| crystal | space group | system | theory | remark | result | experiment |
|---|---|---|---|---|---|---|
| SrTaAsO$_{6}$ | P312 | - | MACE-MPA-0 (machine-learned potential) | - | lowest zone-centre optic mode frequency (negative when imaginary) 88.36 cm^-1 | - |
| Tl$_{2}$NbO$_{3}$F | I4mm | uniaxial ε_[100] = -1.5%, ε$_{⊥}$ = 0 | M06-2X | - | calculated smallest valence-to-conduction band gap at the same k-point 6.431 eV | - |
| Mn$_{23}$Si$_{6}$ | Fm$\bar{3}$m | at a pressure of 1.5 GPa | PBEsol+DMFT | - | largest paramagnetic-state d-shell local moment at long times 3.567 μ_B; max. instantaneous d moment 3.733 μ_B | - |
| tetragonal SrSnO$_{3}$ | I4/mcm | -1.5% equibiaxial strain in (001) | DFT (r2SCAN) | - | calculated E$_{g}$ 2.78 eV | unstrained SrSnO3 (Pnma): band gap = 4.1 eV |
| Al$_{5}$Te$_{6}$ | C2/m | - | DFT (PBEsol) | - | Debye temperature derived from elastic moduli 268.5 K | - |
| Ge$_{5}$Si$_{2}$ | R3m | at a pressure of 6 GPa | DFT (PBEsol) | doubtful: the gap is so narrow that the bands may be inverted | reciprocal of the direction-averaged inverse hole effective mass 0.117 m_e | - |
| LuGaF$_{6}$ | R$\bar{3}$ | - | DFT (r2SCAN) | - | atomic volume 14.2 Å3/atom | - |
| Mg$_{2}$Hg$_{2}$ZnTe$_{5}$ | R3m | - | hybrid DFT (HSE06) | - | calculated E$_{g}$ 0.00 eV | - |
| MnCo3 | P63/mmc | +2% biaxial strain in the (0001) plane | MACE-MPA-0 (machine-learned potential) | - | atomic volume 11.5 Å3/atom | - |
| Ti2MnFePt2Al2 | P-4m2 | - | MACE-MPA-0 (machine-learned potential) | - | lowest zone-centre optic mode frequency (negative when imaginary) 78.08 cm^-1 | - |
| Mn3PtPdNi7 | Fmmm | - | DFT (PBEsol) | - | atomic volume 11.6 Å3/atom | - |
| Mo$_{3}$Co$_{3}$Pt$_{2}$ | Pmm2 | - | AM05 | - | density of states within about 0.2 eV of the Fermi energy 1.050 states/eV per atom; DOS spin polarization near E$_{F}$ -34.06 %; highest spin magnetic moment among all atomic sites 1.652 μ_B | - |